{"compound": "SrZnOTe", "space_group": "P63mc", "method": "r2SCAN", "lattice thermal conductivity in its best direction at 300 K by the Boltzmann equation in r2SCAN [W/(m K)]": 5.89}
{"compound": "SrS", "space_group": "#221", "system": "(111) surface", "method": "r2SCAN", "remark": "may be polar", "surface energy [J/m2]": 1.4}
{"compound": "Sr4FeIrO8", "space_group": "#65", "method": "r2SCAN", "depth of absorption at 30.4 nm by TDDFT [nm]": 15.2, "depth of absorption at 58.4 nm by TDDFT [nm]": 8.9, "reflectance at 30.4 nm by TDDFT [%]": 1.88, "reflectance at 58.4 nm by TDDFT [%]": 6.1}
{"compound": "SnSb3", "space_group": "#166", "system": "(0001) surface", "method": "r²SCAN+rVV10", "work function [eV]": 4.7}
{"compound": "YAgSn", "space_group": "P63mc", "method": "phonons alone in r²SCAN, at 300 K", "mean free path of electrons at 300 K [nm]": 29.8}
{"compound": "Ba2Cu6P5", "space_group": "#139", "method": "r²SCAN+rVV10", "formation energy [eV/atom]": -0.5}
{"compound": "PdMoO4", "space_group": "#2", "method": "r²SCAN+U", "volume [Å³/atom]": 13}
{"compound": "HfZrCN", "space_group": "#160", "method": "the bands' velocities (r²SCAN, with PBEsol's spin-orbit correction)", "plasma energy in r2SCAN, with any correction for spin-orbit coupling [eV]": 6.68}
{"compound": "kochkarite (PbBi4Te7)", "expt.": "band gap 0.2 eV, density 7.94 g/cm³ (kochkarite, measured specific gravity, natural mineral)", "method": "HSE06+D3", "calculated least direct gap [eV]": 0.68, "density [g/cm³]": 8.27, "energy above competing phases [meV/atom]": 1}
{"compound": "Aurivillius-phase Bi2W2O9", "space_group": "#60", "expt.": "Bi2W2O9 (aurivillius-like): band gap 3.0 eV", "method": "G0W0 with the Bethe-Salpeter equation (from r²SCAN)", "remark": "estimated for the indirect exciton, with the direct one at 3.63 eV", "calculated optical gap by G0W0 and the Bethe-Salpeter equation [eV]": 3.55}
{"compound": "MgZn2O3", "space_group": "#36", "method": "r2SCAN", "electronic permittivity by r2SCAN": 3.63}
{"compound": "HfSiO4", "space_group": "#141", "expt.": "volume 10.73 Å³/atom (diffraction)", "method": "r²SCAN, at 300 K with vibrations", "volume at 300 K with vibrations by r2SCAN [Å³ per atom]": 10.85}
{"compound": "Mn6RuRh", "space_group": "#123", "system": "(001) surface", "method": "r2SCAN", "surface energy [J/m2]": 2.0}
{"compound": "Ag6Pb3ZnFe2S12", "space_group": "#82", "method": "r2SCAN", "volume [Å³/atom]": 24}
{"compound": "CaHf3O", "space_group": "#63", "method": "the bands' velocities (r²SCAN, with PBEsol's spin-orbit correction)", "plasma energy in r2SCAN, with any correction for spin-orbit coupling [eV]": 2.83}
{"compound": "dolomite-type MgSn(BO3)2", "method": "r2SCAN", "calculated least direct gap [eV]": 4.78}